{"formula": "C40 TaSi2", "sg": "P6222", "xc": "DFT-PBEsol", "D(E) averaged from about 0.2 eV below to about 0.2 eV above E_F [states/eV per atom]": 0.342}
{"formula": "CoNiCu2", "sg": "Imm2", "xc": "revTPSS", "remark": "doubtful: it includes the strain energy of another functional's geometry", "ΔH_f [eV/atom]": 0.10}
{"formula": "β-LaSc3B4O12", "case": "ε = -3% along [1-100], all other strain components zero", "xc": "DFT-PBE", "calculated direct band gap [eV]": 4.564}
{"formula": "Li2SiO3", "sg": "Cmc21", "xc": "DFT-PBE", "a [Å]": 9.447, "length of lattice vector b [Å]": 5.433, "c lattice constant [Å]": 4.731, "calculated density [g/cc]": 2.461, "mean nearest-neighbour (NN) spacing [Å]": 1.736, "expt.": "a = 9.394, b = 5.404, c = 4.649 Å (298 K, diffraction, on the paper's own axes), density = 2.52 g/cm³"}
{"formula": "B2 NiGa", "sg": "Pm-3m", "xc": "DFT-PBEsol", "D(E) averaged from about 0.2 eV below to about 0.2 eV above E_F [states/eV per atom]": 0.425, "mean Fermi velocity ⟨v_F⟩ [10⁵ m/s]": 7.336, "intraband plasma frequency ω_p (isotropic average) [eV]": 7.272, "direction-averaged ρλ [10⁻¹⁶ Ω m²]": 7.070}
{"formula": "cubic ZnSe", "xc": "PBE+D3(BJ)", "ΔH_f [eV/atom]": -0.66, "expt.": "formation enthalpy = -163 kJ/mol (stilleite)"}
{"formula": "trigonal ordered Sn0.25Ge0.75", "sg": "P3m1", "case": "under uniaxial strain of -1.2% in the [0001] direction", "xc": "GFN1-xTB (tight binding)", "mean atomic volume [Å^3/atom]": 26.1}
{"formula": "hexagonal TiMoN2", "sg": "P63/mmc", "case": "under biaxial strain of -2% in the (0001) plane", "xc": "DFT-PBEsol", "strain along the (0001) plane normal [%]": 0.865}
{"formula": "hexagonal MoCo9", "sg": "P-6m2", "xc": "revPBE", "magnetic moment [μ_B/atom]": 1.34}
{"formula": "tetragonal VHfZrNbO8", "sg": "I-4", "xc": "DFT (r2SCAN)", "ΔH_f [eV/atom]": -3.25}
{"formula": "YScSb4", "sg": "Amm2", "case": "-3.6% biaxial strain in the (100) plane", "xc": "PET-OMat-S (machine-learned potential)", "mean atomic volume [Å^3/atom]": 25.5}
{"formula": "In3Ga2AlAs6", "sg": "Cm", "xc": "DFT (r2SCAN)", "conduction-band effective mass [m0]": 0.04}
{"formula": "trigonal ordered ReS1.5Te0.5", "sg": "P3m1", "xc": "DFT (r2SCAN)", "D(E) averaged from about 0.2 eV below to about 0.2 eV above E_F [states/eV per atom]": 0.558, "spin polarisation near the Fermi level [%]": 21.67, "max. atomic spin moment m_s [μ_B]": 0.729}
{"formula": "monoclinic LiCoF4", "sg": "P21/c", "xc": "revPBE", "max. atomic spin moment m_s [μ_B]": 3.042, "expt.": "ordered moment = 3.62 μB (for Co, at 2 K, by neutron diffraction, on a powder)"}
{"formula": "ScInGaN3", "sg": "P3m1", "xc": "DFT-PBEsol", "mean atomic volume [Å^3/atom]": 11.1}
{"formula": "cubic Dy3AlN", "sg": "Pm-3m", "xc": "DFT-PBEsol", "D(E) averaged from about 0.2 eV below to about 0.2 eV above E_F [states/eV per atom]": 4.747, "spin polarisation near the Fermi level [%]": -94.78, "max. atomic spin moment m_s [μ_B]": 4.682}